PdGeSe4 (space group P2/m), ε_biax = +1% in the (100) plane by r²SCAN+D3(BJ) => a-axis lattice constant 6.177 Å, b-axis length 3.663 Å, c lattice constant 6.322 Å, ρ 6.082 g cm⁻³, average nearest-neighbour interatomic distance 2.516 Å, shortest bond length from Ge to its first coordination sphere 2.522 Å
Cs2MoI3Br3 (space group P-3m1), ε_biax = -2% in the (0001) plane by r2SCAN meta-GGA => a-axis lattice constant 7.754 Å, c lattice constant 13.20 Å, ρ 4.747 g cm⁻³, average nearest-neighbour interatomic distance 2.920 Å, shortest bond length from I to its first coordination sphere 2.757 Å, d_max from I to its first coordination shell 2.757 Å
NbRu5CoAl5 (space group I-4m2) by r2SCAN meta-GGA => a-axis lattice constant 4.238 Å, c lattice constant 17.93 Å, ρ 8.168 g cm⁻³, average nearest-neighbour interatomic distance 2.575 Å
Fe2Si (space group P-3m1), ε_biax = -1% in the (0001) plane by DFT (PBEsol) => a-axis lattice constant 3.846 Å, c lattice constant 4.809 Å, ρ 7.536 g cm⁻³, average nearest-neighbour interatomic distance 2.344 Å, shortest bond length from Fe to its first coordination sphere 2.326 Å, d_max from Fe to its first coordination shell 2.416 Å; vs lab value: unstrained Fe2Si (P-3m1): a = 3.978, c = 5.069 Å (single crystal, single-crystal X-ray diffraction); unstrained Fe2Si (phase not stated): density 7 g/cm³